Simulation summary

rhombohedral Hf4NbN5 (R-3m)
functional: r²SCAN
volume: 11.4 Å³/atom

trigonal HfMoCN (P3m1)
functional: PW91
formation energy: -0.82 eV/atom

Ga6AlSb7 (Imm2), at 1.5 GPa
functional: CHGNet 0.3.0 (machine-learned potential)
volume: 28.6 Å³/atom

tetragonal CoCuAl2 (P4/mmm), under an applied pressure of 8 GPa
functional: GGA-PBE
net magnetic moment: 0.10 μB/atom

cubic Ga4Sb3As (P-43m), +2% strain along the [001] axis, no transverse cell relaxation
functional: LDA
density of states within about 0.2 eV of the Fermi level: 0.025 states/eV per atom
energy relative to the unstrained cell: 2.976 meV/atom
uniaxial stress, positive in tension: 1.798 GPa

ZrNb3Si4 (Pmm2)
functional: PET-OMat-S (machine-learned potential)
remark: without LO-TO splitting
highest zone-center phonon frequency: 387 cm-1

tetragonal Pd5ZnSe (P4/mmm)
functional: GGA-PBEsol
calculated band gap: 0.00 eV

θ-TaN, under biaxial strain of -3% in the (0001) plane
functional: LAK
volume: 10.5 Å³/atom
lab value: unstrained TaN (P-6m2): volume 10.78 Å³/atom (diffraction)

Ca3Cd (Fm-3m)
functional: GGA-PBE
remark: without LO-TO splitting
highest zone-center phonon frequency: 177 cm-1

orthorhombic Li3SbO4 (Pmn21)
functional: GGA-PBEsol
density: 3.773 g/cm³
mean distance to the nearest neighbour: 1.917 Å
lattice constant a: 6.456 Å
lattice constant b: 5.571 Å
lattice constant c: 5.055 Å
mean distance from the Sb site to its 4 nearest neighbours: 1.896 Å

chalcopyrite CuAlTe2
functional: GGA-PBE
volume: 28.0 Å³/atom

BaPbTi2O6 (P4/mmm)
functional: GGA-PBE
remark: doubtful
mean electron effective mass: 0.67 m_e

L10 CoNi
functional: MEAM (force field)
lowest optical phonon at the zone centre (negative if imaginary): 230.7 cm⁻¹

O3-type NaCrS2 (R-3m), under biaxial strain of -3% in the (0001) plane
functional: GGA-PBEsol
lattice constant a: 3.431 Å
lattice constant c: 19.69 Å
density: 3.452 g/cm³
mean distance to the nearest neighbour: 2.479 Å
shortest distance from Cr to its first shell of neighbours: 2.372 Å
longest distance from Cr to its first shell of neighbours: 2.372 Å
lab value: unstrained NaCrS2 (R-3m): a = 3.556, c = 19.365 Å (4 K, diffraction); unstrained NaCrS2 (caswellsilverite, R-3m): density 3.3 g/cm³ (calculated from cell, X-ray)

rhombohedral PtTe (R-3m)
functional: optB86b-vdW
remark: doubtful: it includes the strain energy of another functional's geometry
formation energy: -0.30 eV/atom

tetragonal SrAl2ZrO6 (P4/mmm)
functional: PBE0@PBE
calculated smallest direct gap: 5.035 eV

Al2PAs (R-3m), -1% biaxial strain in the (0001) plane
functional: GGA-PBE
lattice constant a: 3.600 Å
lattice constant c: 18.42 Å
density: 3.853 g/cm³
mean distance to the nearest neighbour: 2.556 Å
shortest distance from P to its first shell of neighbours: 2.528 Å
longest distance from P to its first shell of neighbours: 2.528 Å

hcp V (P63/mmc)
functional: revTPSS
density of states within about 0.2 eV of the Fermi level: 1.706 states/eV per atom

cubic Mg3CdO4 (Pm-3m), under biaxial strain of -1% in the (110) plane
functional: GGA-PBEsol
energy relative to the unstrained cell: 2.310 meV/atom
mean in-plane stress, positive in tension: -3.197 GPa

monoclinic PtNi4Zn5 (C2/m), [100] axis strained uniaxially by -1.5%
functional: GGA-PBEsol
energy relative to the unstrained cell: 1.060 meV/atom
uniaxial stress, positive in tension: -1.799 GPa

rhombohedral RuNiSi4 (R-3m)
functional: MACE-MPA-0 (machine-learned potential)
formation energy: -0.34 eV/atom

Ag2ClBr (R-3m)
functional: HSE06@PBE
calculated smallest direct gap: 2.046 eV

rhombohedral AuLi5Cl6 (R3)
functional: PBEsol+D3
remark: doubtful: it includes the strain energy of another functional's geometry
formation energy: -1.57 eV/atom

tetragonal YScGa4Al2N8 (I-4m2)
functional: PET-OMAD-S (machine-learned potential)
bulk modulus: 164 GPa